Ni3Sb (I4/mmm)
functional: HISS
remark: doubtful: it relaxed to a cell whose proportions differ from the given one's by over 8%
cell volume per atom: 12.3 Å³/atom
observed: Ni3Sb (Pmmn): volume = 13.02 Å³/atom (diffraction)

Ru2Al2Ge (P-3m1)
functional: DFT-PBEsol
cell volume per atom: 15.3 Å³/atom

SrC2N2Se2 (C2/c)
functional: DFT-r2SCAN
cell volume per atom: 20.9 Å³/atom

Rb2SrCdAs2 (P-4m2)
functional: DFT-PBEsol
cell volume per atom: 32.5 Å³/atom

Y2TeSeH2 (P-6m2)
functional: DFT-PBEsol
cell volume per atom: 17.3 Å³/atom

Ge2Si (Imm2), -1.5% uniaxial strain along [001]
functional: PET-OMat-S (machine-learned potential)
cell volume per atom: 22.4 Å³/atom

NiPt2Cu2Ga (P2/m)
functional: MACE-MPA-0 (machine-learned potential)
cell volume per atom: 13.4 Å³/atom

Ti2SiC (P4/mmm), +0.5% uniaxial strain along [100]
functional: MS1
cell volume per atom: 13.4 Å³/atom

TiIrCu2 (P4/mmm)
functional: DFT-PBEsol
cell volume per atom: 13.0 Å³/atom

Ti3Sn (Cmcm)
functional: PET-OMat-S (machine-learned potential)
cell volume per atom: 18.0 Å³/atom

zinc-blende HgSe (F-43m)
functional: DFT (LDA)
cell volume per atom: 28.1 Å³/atom
observed: volume = 28.07 Å³/atom (diffraction)

Ta2HfNbC2 (P-1)
functional: SevenNet-l3i5 (machine-learned potential)
cell volume per atom: 14.7 Å³/atom

TiIr (Cmmm), +0.75% biaxial strain in the (001) plane
functional: GAM
cell volume per atom: 15.1 Å³/atom
observed: unstrained TiIr (P4/mmm): volume = 14.74 Å³/atom (diffraction)

TiNbTa4C6 (C2/m)
functional: DFT-HSE06
cell volume per atom: 10.9 Å³/atom

BaPdZn2Sn (Imm2), at 2 GPa
functional: PET-MAD-S 1.6 (machine-learned potential)
cell volume per atom: 22.6 Å³/atom

TiLi2 (P6/mmm)
functional: DFT (LDA)
cell volume per atom: 15.5 Å³/atom

Au2AgZn (P4mm)
functional: DFT-r2SCAN
cell volume per atom: 16.5 Å³/atom

Mg3ZnO4 (C2/m), +0.75% biaxial strain in the (100) plane
functional: DFT-r2SCAN
cell volume per atom: 9.5 Å³/atom

ScInSSe (R3m)
functional: MACE-MPA-0 (machine-learned potential)
cell volume per atom: 24.6 Å³/atom

InAl3AsBi3 (Amm2)
functional: DFT-PBEsol
cell volume per atom: 30.9 Å³/atom

Ba2AgAu4As3 (P-4m2)
functional: DFT-PBEsol
cell volume per atom: 22.5 Å³/atom

SrCu4As2 (R-3m)
functional: rev-vdW-DF2
cell volume per atom: 17.0 Å³/atom
observed: volume = 17.08 Å³/atom (diffraction)

LiPtF6 (R-3)
functional: DFT-PBEsol
cell volume per atom: 12.6 Å³/atom

KLu2TaO6 (C2/m)
functional: DFT-r2SCAN
cell volume per atom: 13.4 Å³/atom

HZnOF (Pnma)
functional: DFT-r2SCAN
cell volume per atom: 9.3 Å³/atom
observed: volume = 9.38 Å³/atom (diffraction)

LiCaTeI (R3m)
functional: DFT-r2SCAN
cell volume per atom: 40.1 Å³/atom

CoCuAl2 (Imm2)
functional: DFT-r2SCAN
cell volume per atom: 12.2 Å³/atom

Ca3Sc2O7 (I4/mmm)
functional: MACE-MPA-0 (machine-learned potential)
cell volume per atom: 13.9 Å³/atom

RbSrIrH6 (F-43m)
functional: mBEEF
cell volume per atom: 14.2 Å³/atom

Sr2Zn3Al (Cm)
functional: N12
cell volume per atom: 23.3 Å³/atom

KNa4CuO2Se (P4/mmm)
functional: DFT-r2SCAN
cell volume per atom: 20.7 Å³/atom

LiRuF6 (P312)
functional: SevenNet-0 (machine-learned potential)
cell volume per atom: 13.0 Å³/atom